Simulation summary

1. HfMg (space group P-6m2): PET-OMat-S (machine-learned potential) volume 22.0 Å³ per atom
2. ordered Ba0.5Sr0.5Zr0.5Hf0.5O3 (space group Pmmm), at 10 GPa: DFT-PBEsol volume 13.5 Å³ per atom
3. AlPS4 (aluminum thiophosphate) (space group I-4): PET-OMAD-S (machine-learned potential) volume 22.0 Å³ per atom; vs experimental value: AlPS4 (P222): volume 23.99 Å³/atom (diffraction)
4. HfZr4V2N7 (space group Cm): DFT-PBEsol volume 10.9 Å³ per atom